Simulation summary

Compound	Space group	System	experimental value	Functional	Remark	Theoretical band gap [eV]
trigonal LaGaAs2	P3m1	at a pressure of 4 GPa	-	PBE+rVV10L	-	0.0
tetragonal Ba2ZrSnO6	P4/mmm	-0.5% uniaxial deformation along [100]	unstrained BaZr0.5Sn0.5O3 (alloy, Pm-3m): band gap = 4.2 eV (UV-vis diffuse reflectance at room temperature)	HSE06@PBE	-	4.0
SnC2Si9	P3	-2% biaxial strain in the (0001) plane	-	PBEsol	-	0.6
triclinic InGaAl2S5O	P1	biaxially strained by +3% in the (001) plane, cell otherwise fixed	-	HSE06	-	2.0
SnGe2STe2	Cm	+1% uniaxial strain along [010]	-	HSE06@PBE	-	0.9
NbWSn2Se8	P3m1	at 6 GPa	-	rev-vdW-DF2	-	0.0
trigonal CdZnSe2	P3m1	-	CdZnSe2 (alloy, F-43m): band gap = 2.1 eV (experimental value quoted from Adachi's 2009 compilation)	PBEsol	-	0.6
orthorhombic InAl2P3	Imm2	-	-	HSE06@PBE	-	2.2
Cs2Tl2I3Cl3	R3m	-	-	GLLB-SC	-	1.0
3C-silicon carbide	F-43m	-3% (111) biaxial strain	unstrained SiC (β (cubic, 3C), F-43m): band gap = 2.3 eV	GFN1-xTB (tight binding)	-	1.8
SbF3	Fm-3m	-	SbF3 (Ama2): optical gap = 4.3 eV (UV-vis-NIR absorption edge)	WC	-	3.4
trigonal In3AlP3As	P3m1	uniaxially strained by +1.5% along [0001], zero transverse strain	-	HSE06	-	1.2
rhombohedral LaTaO4 (lanthanum tantalate)	R-3m	-	-	PBE0@PBE	-	5.1
CdZrO2Br2	P4mm	at 2 GPa	-	HSE06@PBE	-	2.9
CaPbTi2O6	Pmm2	-	-	PBEsol	-	2.3
orthorhombic KYSn2O6	Amm2	at a pressure of 5 GPa	-	HSE06@PBE	-	3.6
orthorhombic SnGeO2	Cmc2_1	-	-	GW (G₀W₀@PBE)	-	2.0
Ga5AlN2P4	Cm	-	-	HSE06@PBE	-	1.1
rhombohedral GaAlSb2	R3m	+0.5% (0001) biaxial strain	-	PBE	doubtful: the gap is so narrow that the bands may be crossed or inverted	0.1
cubic Al3InP4	P-43m	-	-	WC	-	1.6
tetragonal MgZnO2	P4/mmm	-	MgZnO2 (alloy, P63mc): band gap = 4.5 eV (film)	PBE0@PBE	-	4.0
NbMo3S8	Imm2	-2.4% uniaxial strain along [100], other dimensions held	-	LDA	-	0.0
hexagonal Y2GaAlO6	P-6m2	in the Sc2GaAlO6 lattice	-	mBJ	-	5.6
alpha-gold monoselenide	C2/m	C2/m starting geometry (form 2)	AuSe (α, C2/m): band gap = 0.6 eV (bulk)	LDA	-	0.0